Simulation summary

| formula | space group | theory | result | measured |
|---|---|---|---|---|
| xenotime holmium orthophosphate | - | r²SCANh | a-axis length 6.847 angstrom; unit-cell parameter c 5.983 angstrom | a = 6.877, c = 6.018 Å (xenotime, single crystal, single-crystal X-ray diffraction) |
| BiSbTeSe2 | R3m, rhombohedral | DFT (PBEsol) | a-axis length 4.157 angstrom; unit-cell parameter c 29.015 angstrom | a = 4.16, c = 29.41 Å (powder XRD of crushed crystals) |
| cesium hexaiodostannate(IV) double perovskite | - | rVV10 | a-axis length 11.657 angstrom | a = 11.628 Å (cubic vacancy-ordered perovskite, powder XRD) |
| spinel iron chromium sulfide | - | HSEsol | a-axis length 9.931 angstrom | a = 9.998 Å (diffraction) |
| cobalt monoboride | Pnma, orthorhombic | revPBE+D3 | a-axis length 5.079 angstrom; unit cell dimension b 3.029 angstrom; unit-cell parameter c 3.878 angstrom | a = 5.25, b = 3.042, c = 3.956 Å (powder X-ray diffraction, on the paper's own axes) |
| FeB-type YPt | - | BLYP | a-axis length 7.254 angstrom; unit cell dimension b 4.546 angstrom; unit-cell parameter c 5.674 angstrom | - |
| beta-lithium aluminide | - | optB88-vdW | a-axis length 6.355 angstrom | a = 6.37 Å (δ, cubic) |
| LuAg2 | I4/mmm, tetragonal | r²SCAN+D4 | a-axis length 3.620 angstrom; unit-cell parameter c 9.086 angstrom | a = 3.628, c = 9.113 Å (MoSi2 type) |
| B20 manganese monosilicide | P213, cubic | vdW-DF2 | a-axis length 4.604 angstrom | a = 4.548 Å (B20 (FeSi type)) |
| FeI2 | P-3m1 | PBE0 | a-axis length 4.082 angstrom; unit-cell parameter c 7.555 angstrom | a = 4.04, c = 6.74 Å (CdI2 type) |
| cubic strontium chloride | - | HSE06 hybrid DFT | a-axis length 7.007 angstrom | a = 6.977 Å (fluorite type) |
| alpha-tin(II) sulfide | Pnma, orthorhombic | optB86b-vdW | a-axis length 11.254 angstrom; unit cell dimension b 4.012 angstrom; unit-cell parameter c 4.322 angstrom | a = 11.19, b = 3.98, c = 4.33 Å (295 K, synchrotron powder XRD, on the paper's own axes) |
| Cu2MnAl Heusler alloy | Fm-3m | r²SCAN+D4 | a-axis length 5.883 angstrom | a = 5.947 Å (Cu2AlMn type (L21), high-temperature phase) |
| C14 HfMn2 | P63/mmc, hexagonal | DFT (PBEsol) | a-axis length 4.827 angstrom; unit-cell parameter c 8.021 angstrom | a = 5.007, c = 8.237 Å (MgZn2 type (C14)) |
| chromium(III) oxychloride | Pmmn, orthorhombic | HSEsol | a-axis length 3.157 angstrom; unit cell dimension b 3.828 angstrom; unit-cell parameter c 8.210 angstrom | a = 3.179 Å (on the paper's own axes) |
| Cs4Ge(P2Se6)2 | Pca21, orthorhombic | optB86b-vdW | a-axis length 14.240 angstrom; unit cell dimension b 7.524 angstrom; unit-cell parameter c 24.599 angstrom | a = 14.327, b = 7.62, c = 24.63 Å (293 K, diffraction, on the paper's own axes) |